Simulation summary

Q: What does r2SCAN+U give for SrFe₂SiO₅ (space group P-1)?
A: The ρ is 4.45 g/cm³ and the E_hull (compound itself excluded from the hull) is 85 meV atom⁻¹.

Q: What does DFT (r2SCAN) give for the (001) surface of Ti2MoFe4Sn (space group P4/mmm)?
A: The surface energy σ is 1.72 J/m².

Experiment gives MgSe (Fm-3m) a bulk modulus of 62.8 GPa (powder, energy-dispersive X-ray diffraction under pressure).
Q: What does r2SCAN+rVV10 give for wurtzite MgSe (space group P63mc)?
A: The compression modulus is 51 GPa.

Task: estimate the r2SCAN+U result for Na₃Co(CO₃)₂Cl (space group Fd-3).
Answer: ρ 2.75 g/cm³ and E_hull (compound itself excluded from the hull) -5 meV atom⁻¹

Task: estimate the DFT (r2SCAN) result for Fe₂Al₅Ge₃ (space group R-3m).
Answer: mean atomic volume 17.1 Å³/atom

Task: estimate the DFT (r2SCAN) result for CaAu₃BiF₂ (space group P2₁/c).
Answer: ρ 10.97 g/cm³, E_hull (compound itself excluded from the hull) 60 meV atom⁻¹, cohesive energy per atom 4.10 eV/atom and DOS(EF) 0.17 per eV per atom

Q: What does r2SCAN+rVV10 give for Sc2TaS5 (space group P-1)?
A: The net magnetization is 0.00 μ_B/atom.

Q: What does DFT (r2SCAN) give for the (20-21) surface of WRe2Os2C2 (space group P63/mmc)?
A: The E_vac − EF is 5.14 eV.

Q: What does r2SCAN+U give for Y3MnO6 (space group P4/mmm) (remark: the magnetic order is undecided)?
A: The maximum local magnetic moment is 3.48 μB, the μ0M is 0.38 T, the abs(P(EF)) is 11 % and the FM stabilisation energy against the most favourable competing order is 2 meV per magnetic atom.

Measurements on Ca2Si (Pnma) find a band gap of 0.9 eV (298 K, from conductivity slope or optical absorption edge, not stated which).
Task: estimate the hybrid DFT (HSE06) result for cubic Ca₂Si.
Answer: calculated minimum direct band gap 1.06 eV

Task: estimate the r2SCAN+rVV10 result for the (110) face of MgB₄O₇ (space group Cmcm).
Answer: valence band maximum below the vacuum level 7.01 eV

Q: What does r2SCAN+rVV10 give for LaBiZnO₄ (space group P2₁/c)?
A: The mean atomic volume is 15.7 Å³/atom.